DFT results

r²SCAN+U run on Na4Li2Fe3(PO4)4 (P-1) finished: K_0 = 79 GPa
r2SCAN meta-GGA run on MgNi4P3 (P4/mmm) finished: K_0 = 164 GPa
r²SCAN+rVV10 run on SrO (P6_3/mmc) finished: K_0 = 96 GPa; vs experimental value: SrO (Fm-3m): bulk modulus 84.4 GPa (240 K, from single-crystal elastic constants)
r2SCAN meta-GGA run on LiAgGe2Cl6 (Pa-3) finished: K_0 = 14 GPa
r²SCAN+rVV10 run on InSb3O6 (C2) finished: K_0 = 63 GPa
r2SCAN meta-GGA run on GeSiO4 (I-4) finished: K_0 = 28 GPa
r2SCAN meta-GGA run on BaSrZnGe (F-43m) finished: K_0 = 32 GPa
r2SCAN meta-GGA run on Ti2InC MAX phase finished: K_0 = 138 GPa; vs experimental value: bulk modulus 148 GPa (211 MAX phase, hexagonal, powder, 300 K, high-pressure synchrotron XRD in DAC)
r²SCAN+rVV10 run on GaS (R-3m) finished: K_0 = 36 GPa; vs experimental value: GaS (P63/mmc): bulk modulus 37 GPa
r2SCAN meta-GGA run on delafossite LuAgO2 finished: K_0 = 123 GPa
GGA-PBEsol run on HfZr2TiReOs3 (P4mm) finished: K_0 = 232 GPa
r2SCAN meta-GGA run on LiScIrH6 (F-43m) finished: K_0 = 72 GPa
r²SCAN+rVV10 run on Ba3PdO4 (I4/mmm) finished: K_0 = 93 GPa
r2SCAN meta-GGA run on MgIn2SiP4 (I-42m) finished: K_0 = 73 GPa
r2SCAN meta-GGA run on Ba3ScRuO6 (R-3c) finished: K_0 = 113 GPa
r2SCAN meta-GGA run on MgRh2S4 (Fd-3m) finished: K_0 = 107 GPa